Simulation summary

With G0W0 with spin-orbit coupling, we obtain for AsS2 in P21, No. 4 a theoretical E_gap of 2.36 eV.
Calculations on AsNdOZn in P4/nmm, No. 129 with a photovoltaic cell's simulation (drift-diffusion, with HSE06's gap and AMSET on r²SCAN's bands) yield an optical-to-electrical conversion efficiency under 450 nm laser irradiation of 11.24 %, a PV cell fill factor under monochromatic laser light at 450 nm of 68 %, a Jsc/Pin (450 nm laser) of 157 mA/W and an open-circuit voltage (VOC) at a laser wavelength of 450 nm of 1.06 V.
Calculations on Si3Th2 in Imm2, No. 44 with r2SCAN yield a bulk elastic modulus of 98 GPa.
Calculations on Tc2TiV in Fm-3m, No. 225 with r2SCAN yield a formation enthalpy of -0.50 eV/atom.
With r2SCAN, we obtain for CaAg2O4 in I41/a an elastic shear modulus of 49 GPa and a Young's modulus of elasticity of 129 GPa.
With r2SCAN, we obtain for K2B4O7 (dipotassium tetraborate) in P-1, No. 2 a bulk elastic modulus of 48 GPa.
With r2SCAN, we obtain for the (100) MnRh surface in Pm-3m, No. 221 an E_surf of 2.15 J/m^2.
Calculations on Hf8MnTe6 in Pmmn, No. 59 with r²SCAN+rVV10 yield an elastic shear modulus of 41.7 GPa and a Young's modulus of elasticity of 104 GPa.
Calculations on Mo3Si4Y2 in P21/c, No. 14 with r2SCAN yield an elastic shear modulus of 105 GPa and a Young's modulus of elasticity of 260 GPa.
With r²SCAN+rVV10, we obtain for the (10-1) Sc3SiTe2 surface in C2/m, No. 12 an E_surf of 0.72 J/m^2.
With r²SCAN+rVV10, we obtain for BeS5Zn4 in I-4m2, No. 119 a bulk elastic modulus of 85 GPa.
With r2SCAN, we obtain for Al2CoHo in Cmcm, No. 63 a ρ of 6.68 g cm⁻³, a signed distance to the hull of all other phases (positive above) of 8 meV/atom and a total density of states (TDOS) at EF of 0.72 per eV per atom.
Calculations on the (20-1) surface of Al4GeO8 in C2/m with r2SCAN yield an E_surf of 1.10 J/m^2.
With r2SCAN, we obtain for the (100) O4Sc2Zn surface in Fd-3m, No. 227 an ionization potential (IP) of 5.73 eV.
With PBEsol+DMFT at 600 K with a fixed double counting, we obtain for ZrTi3As4 in P3m1 a proportion of states on the magnetic ions at the poorer edge of the DMFT band gap, defined as 0 if the gap is absent or set by a broad band of 0.00 %.
With r2SCAN, we obtain for AgGeLu in P-62m, No. 189 an elastic shear modulus of 60 GPa and a Young's modulus of elasticity of 149 GPa.
With r²SCAN+rVV10, we obtain for BeHgTe2 in I-42d, No. 122 a ρ of 6.97 g cm⁻³, a signed distance to the hull of all other phases (positive above) of 13 meV/atom and a cohesive energy of 2.71 eV/atom.
With r2SCAN, we obtain for the (112) Au3In4La surface in P4/mmm, No. 123 an E_surf of 0.74 J/m^2.
Calculations on B3CoMn in Cmcm, No. 63 with r2SCAN yield an elastic shear modulus of 165 GPa and a Young's modulus of elasticity of 404 GPa.
With HSE06, we obtain for double perovskite Ba2NbO6Sc a theoretical minimum direct band gap of 4.23 eV.
With r2SCAN, we obtain for the (20-1) surface of Pt6Si5 in P21/m an electron work function of 4.93 eV.
With r²SCAN+rVV10, we obtain for GaPdSr2 in R3m, No. 160 a bulk elastic modulus of 23 GPa.
Calculations on B4MoTi3W2 in Amm2, No. 38 with PBEsol+DMFT at 600 K with a fixed double counting yield a proportion of states on the magnetic ions at the poorer edge of the DMFT band gap, defined as 0 if the gap is absent or set by a broad band of 0.00 %.
With r2SCAN, we obtain for chalcopyrite As2BeSi a net magnetic moment μ of 0.00 μB per atom.
Calculations on the (221) L12 MnPt3 surface with r2SCAN yield an E_surf of 1.99 J/m^2.
With r2SCAN, we obtain for AgZnZr in P63/mmc, No. 194 a formation enthalpy of -0.19 eV/atom.
Calculations on Ba2V2O7 (barium divanadate) in P-1, No. 2 with r2SCAN yield a ρ of 4.50 g cm⁻³, a signed distance to the hull of all other phases (positive above) of -19 meV/atom and a cohesive energy of 6.08 eV/atom.
With r2SCAN, we obtain for Ga3Ti2Zr3 in P63/mcm, No. 193 an average volume per atom of 18.7 Å3/atom. As measured, Ga3Ti2Zr3 (P63/mcm) has a volume of 18.94 Å³/atom (diffraction).
With the RPA on formation and cohesion (on r²SCAN's orbitals), we obtain for Br2Ca3Si in Immm, No. 71 a RPA cohesive energy of 3.26 eV/atom and a RPA energy of formation ΔEf of -1.35 eV/atom.
Calculations on As2CoO6 in P-31m, No. 162 with HSE06 yield a net magnetic moment μ of 0.00 μB per atom.
With r²SCAN+rVV10, we obtain for wurtzite lithium bromide an electron effective mass in the lightest direction of 0.41 m0, a m*e along the heaviest axis of 0.42 m0, an interband spacing to the next-higher band at the electron band edge of 2.05 eV, a minimum energy separation to the next conduction band for states near the CBM of 1.92 eV, a magnitude of the exchange splitting of the conduction band edge of 0.00 eV and a smallest principal effective mass of holes of 1.04 m0.
Calculations on FeNb in R-3m, No. 166 with r2SCAN yield an elastic shear modulus of 84 GPa and a Young's modulus of elasticity of 217 GPa.